Simulation summary

Crystal & Symmetry & expt. & Theory & Average volume per atom [Å3/atom] \\
\hline
TiWNi2 & P4/mmm & - & DFT-PBEsol & 13 \\
ZrNF & P21/c & - & PET-OMAD-S (machine-learned potential) & 12 \\
W2MoSi6 & C222 & - & PET-MAD-S 1.6+D3(BJ) (machine-learned potential) & 13 \\
HfZrS4 & C2/m & - & r2SCAN+D3(BJ) & 22 \\
ilmenite-type LiNbO3 & R-3 & volume = 11.26 Å³/atom (diffraction) & MACE-MPA-0 (machine-learned potential) & 12 \\
Hf3ZrSSe7 & Cm & - & PET-MAD-S 1.6+D3(BJ) (machine-learned potential) & 25 \\
Cs2Pb2BrCl5 & I4/mmm & - & PET-MAD-S 1.6+D3(BJ) (machine-learned potential) & 37 \\
InBAsP & Pmn2_1 & - & DFT-PBEsol & 19 \\
La4Te3SO4 & Cm & - & MACE-MPA-0 (machine-learned potential) & 23 \\
AgCrTiS4 & Imma & - & DFT-r2SCAN & 19 \\
W5S6Se4 & Cm & - & PET-OMAD-S+D3(BJ) (machine-learned potential) & 17 \\
B19 WIr & - & volume = 14.78 Å³/atom (diffraction) & PET-OMAD-S (machine-learned potential) & 15 \\
Sn3SiO8 & R-3 & - & MACE-MPA-0 (machine-learned potential) & 10 \\
CoZnTe2 & R3m & - & MACE-MPA-0 (machine-learned potential) & 27 \\
Ta4Nb3MoC6 & Pm & - & DFT-r2SCAN & 12 \\
CsZr2As2 & I4/mmm & - & PET-OMAD-S (machine-learned potential) & 30 \\